DFT results

CuGaGe2P4 [I-4] by PBEsol, at 300 K with vibrations → V(300 K) from PBEsol including phonons 19.36 Å³/atom
LiCu2Zn3 [P-3m1] by PBEsol, at 300 K with vibrations → V(300 K) from PBEsol including phonons 12.67 Å³/atom
SnNbScB2 [P3m1, trigonal] by PBEsol, at 300 K with vibrations → V(300 K) from PBEsol including phonons 13.96 Å³/atom
Y2CO [R-3m] by PBEsol, at 300 K with vibrations → V(300 K) from PBEsol including phonons 15.07 Å³/atom
antiperovskite SnSm3C by PBEsol, at 300 K with vibrations → V(300 K) from PBEsol including phonons 24.57 Å³/atom
Al2BaSi2 [Pnma, orthorhombic] by PBEsol, at 300 K with vibrations → V(300 K) from PBEsol including phonons 23.02 Å³/atom; vs measured: volume 23.16 Å³/atom (298 K, diffraction)
BaNi2Ge2 [Pnma] by PBEsol, at 300 K with vibrations → V(300 K) from PBEsol including phonons 19.97 Å³/atom
hexagonal HfB2 by PBEsol, at 300 K with vibrations → V(300 K) from PBEsol including phonons 9.83 Å³/atom; vs measured: volume 9.90 Å³/atom (diffraction)
Ga8Rh3Yb3 [Immm, orthorhombic] by PBEsol, at 300 K with vibrations → V(300 K) from PBEsol including phonons 17.67 Å³/atom
Heusler InAg2Er by PBEsol, at 300 K with vibrations → V(300 K) from PBEsol including phonons 20.23 Å³/atom; vs measured: volume 20.37 Å³/atom (diffraction)
Zn3PdMgPr [Amm2, orthorhombic] by PBEsol, at 300 K with vibrations → V(300 K) from PBEsol including phonons 18.51 Å³/atom
LiCu3Zn2 [P-3m1] by PBEsol, at 300 K with vibrations → V(300 K) from PBEsol including phonons 12.32 Å³/atom
Ti2CoS4 [Fd-3m, cubic] by PBEsol, at 300 K with vibrations → V(300 K) from PBEsol including phonons 16.76 Å³/atom
Sc2Ni2Sn [P4/mbm] by PBEsol, at 300 K with vibrations → V(300 K) from PBEsol including phonons 16.65 Å³/atom; vs measured: volume 17.00 Å³/atom (diffraction)
AlZr3C2 MAX phase [P6_3/mmc, hexagonal] by PBEsol, at 300 K with vibrations → V(300 K) from PBEsol including phonons 15.76 Å³/atom
ThSbTe [P4/nmm, tetragonal] by PBEsol, at 300 K with vibrations → V(300 K) from PBEsol including phonons 29.16 Å³/atom